DFT results

Crystal & Space group & Case & Functional & Remark & Result & experimental value \\
\hline
monoclinic C$_{3}$H$_{9}$Br$_{2}$IS & C2/c & - & PET-MAD-S 1.6 (machine-learned potential) & - & atomic volume 16 Å³ per atom & volume = 15.46 Å³/atom (293 K, diffraction) \\
Na2ZrSeO6 & R-3 & - & HSEsol & - & computed bandgap 3.4 eV & - \\
monoclinic FeRuGa & Cm & - & hybrid DFT (HSE06) & not the ground state; doubtful: it includes the strain energy of another functional's geometry & energy difference ΔE with respect to the Amm2 ordered configuration -39.28 meV atom⁻¹ & - \\
orthorhombic TiMo$_{2}$VTe$_{8}$ & Pmm2 & - & r2SCAN+rVV10 & - & average DOS within approximately ±0.4 eV of the Fermi level 0.521 states/eV per atom; near-E$_{F}$ spin polarization -8.51 %; maximum local spin moment 1.258 Bohr magnetons & - \\
monoclinic Pt$_{2}$PdNi$_{3}$ & P2/m & - & BLYP+SOC & - & net spin moment 0.4 μB per atom & - \\
tetragonal LiZn$_{2}$SbSe$_{4}$ & I$\bar{4}$2m & - & DFT (r2SCAN) & - & computed E$_{g}$ (direct) 1.516 eV & - \\
trigonal InGa$_{7}$Se$_{7}$S & P3m1 & P = 4.5 GPa & rev-vdW-DF2 & doubtful & CBM effective mass 0.32 m_e & - \\
monoclinic C$_{2}$H$_{8}$FN$_{4}$O$_{4}$P & Cc & - & DSH & - & computed E$_{g}$ (direct) 9.426 eV & - \\
orthorhombic Ti$_{4}$Ru$_{2}$CoCu & Amm2 & - & DFT (r2SCAN) & - & formation energy -0.5 eV atom⁻¹ & - \\
orthorhombic Al$_{2}$Te$_{3}$ & Imm2 & - & AM05 & doubtful & CBM effective mass 0.29 m_e & - \\
tetragonal NaLi$_{2}$MoO$_{4}$ & I$\bar{4}$2m & - & PET-OMat-S (machine-learned potential) & doubtful: it relaxed to a cell whose proportions differ from the given one's by over 8% & elastic tensor component C$_{44}$ 31.31 GPa; Poisson's ratio ν$_{H}$ in the Hill approximation 0.311; longitudinal wave velocity of the polycrystalline aggregate 4.783 km s⁻¹; transverse elastic wave velocity in the polycrystal 2.502 km s⁻¹; Debye temperature from elastic constants 357.8 K & - \\
trigonal HfMn$_{3}$Ga$_{8}$ & P3m1 & - & PBEsol+DMFT & - & computed bandgap 0.0 eV & - \\
tetragonal Ru$_{3}$Ni$_{3}$GeSi$_{5}$ & P4mm & - & PET-OMat-S (machine-learned potential) & - & Hill shear modulus 62.30 GPa; Young's modulus E in the Hill approximation 168.0 GPa; elastic tensor component C$_{11}$ 218.9 GPa; elastic tensor component C$_{12}$ 194.2 GPa; elastic tensor component C$_{13}$ 128.1 GPa; elastic tensor component C$_{33}$ 320.9 GPa & - \\
rhombohedral IrAgNi$_{2}$Al$_{4}$ & R$\bar{3}$m & - & PET-OMat-S (machine-learned potential) & - & elastic tensor component C$_{44}$ 52.00 GPa; Poisson's ratio ν$_{H}$ in the Hill approximation 0.335; longitudinal wave velocity of the polycrystalline aggregate 5.359 km s⁻¹; transverse elastic wave velocity in the polycrystal 2.670 km s⁻¹; Debye temperature from elastic constants 373.8 K & - \\
monoclinic C$_{5}$H$_{6}$O$_{2}$ & P2$_{1}$/c & P = 4.5 GPa & HSE06+D3(BJ) & - & computed bandgap 3.8 eV & - \\
orthorhombic MgCoGaO$_{4}$ & Imma & - & DFT (PBEsol) & doubtful: two programs disagree under PBEsol & computed bandgap 0.2 eV & - \\